compound; space group; system; method; result; measured
antifluorite Be2B; Fm-3m; -; SCAN; "shear modulus of a randomly oriented polycrystal 117 GPa; isotropic Young's modulus 278 GPa; isotropic Poisson's ratio 0.191; elastic stiffness coefficient c11 268 GPa; elastic stiffness coefficient c12 91.6 GPa; elastic stiffness coefficient c13 91.6 GPa"; shear modulus = 123 GPa (ceramic, ultrasonic velocity)
thiospinel ZnCr2S4; -; -; PBE+U; ΔEf -0.82 eV atom⁻¹; -
monoclinic GeP; C2/m; -; BEEF-vdW; "lattice parameter a 16.841 Å; lattice parameter b 3.675 Å; c 9.825 Å; interaxial angle β 107.76 deg"; a = 15.195, b = 3.634, c = 9.194 Å (single crystal, single-crystal X-ray diffraction, on the paper's own axes)
W18O49; P2/m; -; r²SCAN0; "lattice parameter a 13.967 Å; lattice parameter b 3.755 Å; c 17.614 Å; interaxial angle β 110.63 deg"; a = 18.329, b = 3.784, c = 14.037 Å (polycrystal, powder X-ray diffraction, on the paper's own axes)
GdAlO3 perovskite; -; -; r2SCAN meta-GGA; cohesive energy (Ec) 6.81 eV atom⁻¹; -
phenacite (Be2SiO4); -; -; DFT-LDA; "elastic stiffness coefficient c33 403 GPa; elastic stiffness coefficient c44 85.9 GPa; elastic stiffness coefficient c66 92.9 GPa"; C33 = 391 GPa, C44 = 91.4 GPa
dwornikite (NiSO4·H2O); -; -; r2SCAN meta-GGA; spin moment at the Ni site 1.69 Bohr magnetons; -
cubic Laves phase ZrV2; -; -; r²SCAN+D4; lattice parameter a 7.403 Å; a = 7.448 Å (MgCu2 type (C15))
HgIn2S4; Fd-3m; single point on the r2SCAN geometry; CAM-B3LYP; calculated energy band gap 3.87 eV; band gap = 1.67 eV (10 K, optical transmission)
GdScO3; Pnma; -; PBE0; spin moment at the Gd site 6.86 Bohr magnetons; -
cubic Laves phase HfCo2; -; -; r2SCAN meta-GGA; magnetic moment per atom 0.68 μB/atom; -
Cs2Ba3(P2O7)2; P2_12_12_1; -; B3LYP; "lattice parameter a 9.087 Å; lattice parameter b 9.914 Å; c 18.978 Å"; a = 9.017, b = 9.606, c = 18.689 Å (296 K, diffraction, on the paper's own axes)
ZnIn2Te4; I-4; -; r²SCAN+rVV10; ΔEf -0.47 eV atom⁻¹; -
hexagonal CuS; -; -; DFT (PBEsol); volume 16.4 Å^3/atom; volume = 16.97 Å³/atom (diffraction)
AuGa2; Fm-3m; -; r²SCANh; "elastic stiffness coefficient c33 104 GPa; elastic stiffness coefficient c44 28.0 GPa; elastic stiffness coefficient c66 28.0 GPa"; -
haydeeite (Cu3Mg(OH)6Cl2); -; -; HSE06+D3; spin moment at the Cu site 0.76 Bohr magnetons; -